## hexagonal YSi₂
PBEsol results
density of states within about 0.2 eV of the Fermi level: 0.578 states/eV per atom
mean Fermi velocity: 6.973 10⁵ m/s

## KBaSb [#189]
HSE06 results
calculated band gap: 1.22 eV

## CaH₂ [#225], under biaxial strain of -0.5% in the (001) plane
r2SCAN results
volume: 13.2 Å³ per atom
measured: unstrained CaH2 (Pnma): volume 12.23 Å³/atom (293 K, diffraction)

## RuNi₂Cu₃ [#6], under biaxial strain of +2% in the (010) plane
r2SCAN results
lattice constant a: 4.482 Å
lattice constant b: 2.492 Å
lattice constant c: 6.351 Å
density: 9.575 g/cm³
mean distance to the nearest neighbour: 2.492 Å
shortest distance from Ni to its first shell of neighbours: 2.492 Å

## ordered Cd₀.₄Zn₀.₆S₀.₈Te₀.₂ [#160]
M08-SO results
calculated smallest direct gap: 2.085 eV
median energy of the optical transitions: 8.066 eV

## Ge₆H₁₆O₄P₂ [#2]
SevenNet-l3i5+D3(BJ) (machine-learned potential) results
volume: 12.4 Å³ per atom

## GeH4 [I-43m]
B3PW91 results
calculated band gap: 9.67 eV

## ordered Ge₀.₈₁₂₅Sn₀.₁₈₇₅ [#160]
PBEsol results
volume: 25.0 Å³ per atom